{"compound": "Fr4CuBr3", "space_group": "Cmmm", "method": "PET-MAD-S 1.6+D3(BJ) (machine-learned potential)", "remark": "doubtful: it relaxed to a cell whose proportions differ from the given one's by over 8%", "volume [Å³ per atom]": 48}
{"compound": "hexagonal β-CuCNS", "method": "SevenNet-0 (machine-learned potential)", "volume [Å³ per atom]": 17, "experimental value": "CuCNS (Pbca): volume = 16.53 Å³/atom (diffraction)"}
{"compound": "VWMoMn", "space_group": "P42/mmc", "method": "PBEsol", "volume [Å³ per atom]": 14}
{"compound": "BaIn2O4", "space_group": "P21/m", "method": "PBEsol", "volume [Å³ per atom]": 16, "experimental value": "BaIn2O4 (P21/c): volume = 14.68 Å³/atom (diffraction)"}